Simulation summary

SCAN gives rutile HfO2 (space group P42/mnm) an elastic constant C33 of 509.3 GPa, an elastic constant C44 of 114.1 GPa, a ν (Hill average) of 0.295, a longitudinal wave velocity of the polycrystalline aggregate of 6.432 km s⁻¹, a transverse acoustic velocity vT in polycrystalline form of 3.469 km s⁻¹ and a Debye characteristic temperature from elastic data of 500.1 K. In the lab, HfO2 (P21/c) shows a Debye temperature of 484 K (polycrystal, from elastic constants, from sonic-resonance elastic moduli). In the lab, HfO2 (phase not stated) shows a Poisson's ratio of 0.25 (bulk value).

DFT (PBE) predicts that InBP₂ (space group P3m1, No. 156) has an elastic constant C33 of 245.8 GPa and an elastic constant C44 of 40.34 GPa.

DFT (PBEsol) gives Cs2AgAsCl6 (space group P4/mmm) an elastic constant C33 of 37.14 GPa, an elastic constant C44 of 10.92 GPa, a ν (Hill average) of 0.285, a longitudinal wave velocity of the polycrystalline aggregate of 3.533 km s⁻¹, a transverse acoustic velocity vT in polycrystalline form of 1.938 km s⁻¹ and a Debye characteristic temperature from elastic data of 213.1 K.

r2SCAN meta-GGA gives rock-salt HfN (space group Fm-3m) an elastic constant C33 of 613.4 GPa, an elastic constant C44 of 125.1 GPa, a ν (Hill average) of 0.253, a longitudinal wave velocity of the polycrystalline aggregate of 6.057 km s⁻¹, a transverse acoustic velocity vT in polycrystalline form of 3.483 km s⁻¹ and a Debye characteristic temperature from elastic data of 508.9 K. Experiment gives it a C44 of 150 GPa (rock salt), a Poisson's ratio of 0.25 (cubic) and a Debye temperature of 421 K (B1, calorimetric, computed per mole of metal atoms only, low-temperature specific heat).

PBEsol+D3 predicts that GaAlSb₂ (space group P3m1, No. 156) has an elastic constant C33 of 119.5 GPa, an elastic constant C44 of 23.64 GPa, a ν (Hill average) of 0.270, a Vickers hardness (empirical model) of 4.523 GPa, a longitudinal wave velocity of the polycrystalline aggregate of 4.412 km s⁻¹ and a transverse acoustic velocity vT in polycrystalline form of 2.475 km s⁻¹. In the lab, Al0.5Ga0.5Sb (alloy, F-43m) shows a Knoop hardness of 335 kgf/mm² (polycrystal).

DFT (PBE) predicts that rutile titanium dioxide (space group P4₂/mnm, No. 136) has an elastic constant C33 of 471.5 GPa, an elastic constant C44 of 114.8 GPa, a ν (Hill average) of 0.276, a longitudinal wave velocity of the polycrystalline aggregate of 9.235 km s⁻¹, a transverse acoustic velocity vT in polycrystalline form of 5.134 km s⁻¹ and a Debye characteristic temperature from elastic data of 773.0 K. Experimentally, TiO2 (P42/mnm) has a C33 of 480 GPa, a C44 of 124.43 GPa (rutile, single crystal, 298 K), a Poisson's ratio of 0.28 (rutile), a longitudinal speed of sound of 9.15 km/s (rutile, polycrystal), a transverse speed of sound of 5.04 km/s (rutile) and a Debye temperature of 760 K (rutile).

DFT (PBE) predicts that AlB2-type HfB2 (space group P6/mmm) has an elastic constant C33 of 455.5 GPa, an elastic constant C44 of 263.9 GPa, a ν (Hill average) of 0.129, a longitudinal wave velocity of the polycrystalline aggregate of 7.205 km s⁻¹, a transverse acoustic velocity vT in polycrystalline form of 4.703 km s⁻¹ and a Debye characteristic temperature from elastic data of 714.7 K. As measured, it has a Poisson's ratio of 0.118 and a Debye temperature of 499 K (calorimetric, low temperature, acoustic modes only convention, low-temperature heat capacity).

DFT (PBE) predicts that NaHgSc2Te4 (space group P4/mmm) has an elastic constant C33 of 88.00 GPa, an elastic constant C44 of 14.70 GPa, a ν (Hill average) of 0.309, a longitudinal wave velocity of the polycrystalline aggregate of 3.564 km s⁻¹, a transverse acoustic velocity vT in polycrystalline form of 1.875 km s⁻¹ and a Debye characteristic temperature from elastic data of 205.9 K.

DFT (PBEsol) gives CdZnSe₂ (space group P3m1, No. 156) an elastic constant C33 of 105.9 GPa, an elastic constant C44 of 16.77 GPa, a ν (Hill average) of 0.344, a longitudinal wave velocity of the polycrystalline aggregate of 3.870 km s⁻¹, a transverse acoustic velocity vT in polycrystalline form of 1.886 km s⁻¹ and a Debye characteristic temperature from elastic data of 215.0 K.

DFT-LDA predicts that MgZnO2 (space group P3m1) has an elastic constant C33 of 160.0 GPa and an elastic constant C44 of 46.46 GPa.

DFT (PBEsol) predicts that ScInO₃ (space group R3c, No. 161) has an elastic constant C33 of 229.0 GPa, an elastic constant C44 of 71.18 GPa, a ν (Hill average) of 0.323, a longitudinal wave velocity of the polycrystalline aggregate of 6.897 km s⁻¹, a transverse acoustic velocity vT in polycrystalline form of 3.528 km s⁻¹ and a Debye characteristic temperature from elastic data of 511.1 K.

DFT (PBE) predicts that 2H-gallium arsenide has an elastic constant C33 of 136.6 GPa, an elastic constant C44 of 31.63 GPa, a ν (Hill average) of 0.240, a Vickers hardness (empirical model) of 5.860 GPa, a longitudinal wave velocity of the polycrystalline aggregate of 4.758 km s⁻¹ and a transverse acoustic velocity vT in polycrystalline form of 2.784 km s⁻¹. In the lab, GaAs (F-43m) shows a Poisson's ratio of 0.244 (isotropic average of measured elastic constants), a Knoop hardness of 750 kgf/mm², or 7.35 GPa (300 K), a longitudinal speed of sound of 5.24 km/s and a transverse speed of sound of 3.35 km/s (300 K).

DFT (PBE) gives wurtzite beryllium sulfide an elastic constant C33 of 212.8 GPa and an elastic constant C44 of 54.66 GPa.

r2SCAN meta-GGA predicts that MgZn3O4 (space group P3m1) has an elastic constant C33 of 201.3 GPa and an elastic constant C44 of 41.75 GPa.

DFT (PBEsol) gives InScN2 (space group P3m1) an elastic constant C33 of 158.1 GPa and an elastic constant C44 of 48.33 GPa.

DFT (PBE) gives GaAlAsSb (space group P3m1, No. 156) an elastic constant C33 of 118.1 GPa, an elastic constant C44 of 26.75 GPa, a ν (Hill average) of 0.247, a Vickers hardness (empirical model) of 4.996 GPa, a longitudinal wave velocity of the polycrystalline aggregate of 4.644 km s⁻¹ and a transverse acoustic velocity vT in polycrystalline form of 2.693 km s⁻¹.

DFT (PBE) gives L10 PtZn (space group P4/mmm) an elastic constant C33 of 211.1 GPa and an elastic constant C44 of 77.38 GPa.

rVV10 gives WO2 (space group P63/mmc) an elastic constant C33 of 67.36 GPa, an elastic constant C44 of 11.94 GPa and a ν (Hill average) of 0.270.

r2SCAN meta-GGA gives Ba₂PbTiO₆ (space group P4mm, No. 99) an elastic constant C33 of 165.6 GPa and an elastic constant C44 of 79.49 GPa.

DFT (PBE) gives WC-type niobium nitride (constrained to the WN lattice) an elastic constant C33 of 839.2 GPa, an elastic constant C44 of 255.5 GPa, a ν (Hill average) of 0.240, a longitudinal wave velocity of the polycrystalline aggregate of 9.198 km s⁻¹, a transverse acoustic velocity vT in polycrystalline form of 5.378 km s⁻¹ and a Debye characteristic temperature from elastic data of 815.1 K. Experimentally, unstrained NbN (hexagonal epsilon-NbN, P63/mmc) has a Poisson's ratio of 0.272 (ceramic, 300 K, ultrasonic interferometry), a longitudinal speed of sound of 8.77 km/s (ceramic, 300 K, ultrasonic interferometry) and a transverse speed of sound of 4.91 km/s (ceramic, 300 K, ultrasonic interferometry). Experimentally, unstrained NbN (phase not stated) has a Debye temperature of 309 K.

DFT (PBE) predicts that CsRbCl₂ (space group P4/mmm, No. 123) has an elastic constant C33 of 35.81 GPa and an elastic constant C44 of 4.41 GPa.

DFT (PBEsol) predicts that wurtzite aluminum arsenide (space group P6₃mc, No. 186) has an elastic constant C33 of 146.5 GPa, an elastic constant C44 of 30.79 GPa, a ν (Hill average) of 0.277, a Vickers hardness (empirical model) of 5.715 GPa, a longitudinal wave velocity of the polycrystalline aggregate of 5.772 km s⁻¹ and a transverse acoustic velocity vT in polycrystalline form of 3.205 km s⁻¹. In the lab, AlAs (F-43m) shows a Knoop hardness of 5 GPa and a longitudinal speed of sound of 5.7 km/s (approximate, derived from GaAs/AlAs superlattice line frequencies with elastic model, along growth axis, Raman folded acoustic phonons). In the lab, AlAs (zincblende, F-43m) shows a Poisson's ratio of 0.3.

r2SCAN meta-GGA gives wurtzite CdTe (space group P63mc) an elastic constant C33 of 69.02 GPa, an elastic constant C44 of 11.43 GPa, a ν (Hill average) of 0.347, a longitudinal wave velocity of the polycrystalline aggregate of 3.219 km s⁻¹, a transverse acoustic velocity vT in polycrystalline form of 1.556 km s⁻¹ and a Debye characteristic temperature from elastic data of 158.7 K. Measurements on CdTe (zinc blende, F-43m) find a Debye temperature of 163 K (from elastic constants). Measurements on CdTe (zincblende, F-43m) find a Poisson's ratio of 0.41, a longitudinal speed of sound of 3.4 km/s (300 K) and a transverse speed of sound of 1.7 km/s (300 K).

PBE+D3(BJ) predicts that bismuth sulfide (space group R-3m, No. 166) has an elastic constant C33 of 41.26 GPa, an elastic constant C44 of 24.00 GPa and a ν (Hill average) of 0.238.